Ta$_3$PtN (#47), cell parameters taken from V$_3$PtN | r2SCAN+SOC | computed energy band gap: 0.00 eV
Sc$_2$InAlN$_4$ (#166) | HSE12 | computed energy band gap: 2.91 eV
rhombohedral RbLaTl2I6 (R3, no. 146) | DFT-PBEsol | elastic modulus C$_{13}$: 8.64 GPa | elastic modulus C$_{33}$: 10.50 GPa | elastic modulus C$_{44}$: 3.47 GPa | Poisson's ratio (Voigt–Reuss–Hill average): 0.403 | polycrystalline longitudinal elastic wave velocity v$_l$: 1.679 km/s | polycrystalline transverse sound velocity: 0.678 km/s
Be3MgSeTe3 (R3m), -2.4% uniaxial strain along [0001] | DFT-PBEsol | computed energy band gap: 1.42 eV
HfMn$_3$P$_2$ (#107) | PBEsol+SOC | magnetic moment per atom: 1.13 μB per atom
Ti$_2$S$_3$Se (#6) | DFT-HSE06 (remark: doubtful) | computed energy band gap: 0.25 eV
La$_2$Pt$_2$SbAs (#12) | optB86b-vdW | density of states within about 0.4 eV of the Fermi energy: 0.405 states/eV per atom
Ni$_2$SnSb (#187), under biaxial strain of -1.2% in the (0001) plane | DFT-PBEsol | density of states within about 0.2 eV of the Fermi energy: 0.482 states/eV per atom | mean Fermi speed: 6.588 10⁵ m/s | ħω_p (directional average): 6.207 eV | ω$_p$ (basal plane): 6.744 eV | c-axis unscreened plasma energy: 4.960 eV | orientation-averaged ρλ product: 9.369 10⁻¹⁶ Ω m²
Ga$_4$P$_2$AsSb (#156) | DFT-HSE06 | computed energy band gap: 0.32 eV
Cd$_2$Pb$_3$S$_2$Te$_3$ (#160), cell parameters taken from Cd$_2$Hg$_3$S$_2$Te$_3$ | DFT-PBEsol | lowest zone-centre optic mode frequency (negative when imaginary): -28.26 1/cm
Sn$_3$S$_4$Te$_2$ (#164) | rVV10 | lowest zone-centre optic mode frequency (negative when imaginary): 19.39 1/cm
Ag2Sb (Fm-3m) | DFT-HSE06 | E$_{form}$: 0.08 eV per atom
WC-type vanadium mononitride (#187) | DFT-HSE06 | density of states within about 0.4 eV of the Fermi energy: 0.069 states/eV per atom
Ta3Mn3Ir3Al2Tl (Imm2), -2.25% biaxial strain in the (001) plane | DFT-r2SCAN | computed energy band gap: 0.28 eV
Ta$_2$CrRuN$_2$ (#99) | mBEEF | density of states within about 0.4 eV of the Fermi energy: 0.538 states/eV per atom | mixing energy relative to TaCrN and TaRuN in the P4/nmm structure: 8.932 meV atom⁻¹
BeCd$_2$O$_3$ (#44), (001) biaxial strain, ε$_∥$ = -2.4%, ε$_⊥$ = 0 | DFT-r2SCAN | elastic strain energy: 12.54 meV atom⁻¹ | avg. in-plane stress (+ = tension): -7.147 GPa
HfZr$_3$Pb$_8$ (#8) | vdW-DF-cx | density of states within about 0.4 eV of the Fermi energy: 0.443 states/eV per atom
ZnAl$_2$SnN$_4$ (#82) | MACE-MPA-0+D3(BJ) (machine-learned potential) | elastic modulus C$_{44}$: 130.6 GPa | Poisson's ratio (Voigt–Reuss–Hill average): 0.294 | polycrystalline longitudinal elastic wave velocity v$_l$: 7.559 km/s | polycrystalline transverse sound velocity: 4.083 km/s | elastic Debye temperature θ$_D$: 593.7 K
Ti$_2$Co (#139) | optB88-vdW | atomic volume: 14.1 Å^3/atom; vs measured: Ti2Co (Fd-3m): volume = 12.70 Å³/atom (diffraction)
platinum monoboride (PtB) (#129) | HSEsol (remark: doubtful: the k-mesh, or the interpolation on it, may be too coarse) | mean Fermi speed: 4.963 10⁵ m/s
Ti$_4$Ta$_4$SiGe$_3$ (#38), under biaxial strain of -1.2% in the (100) plane | MACE-MPA-0 (machine-learned potential) | lowest zone-centre optic mode frequency (negative when imaginary): -50.31 1/cm
β-tungsten disilicide, uniaxial [11$\bar{2}$0] strain of +0.8% | DFT-PBEsol | atomic volume: 13.4 Å^3/atom; vs measured: unstrained WSi2 (I4/mmm): volume = 13.48 Å³/atom (diffraction)
RbCN (Pmmn) | optB88-vdW | E$_{form}$: -0.42 eV per atom; vs measured: RbCN (Fm-3m): formation enthalpy = -117 kJ/mol (298.15 K)
anatase titania | HSE06+BSE | refractive index at 589 nm including excitonic effects: 2.560; vs measured: refractive index = 2.49 (anatase)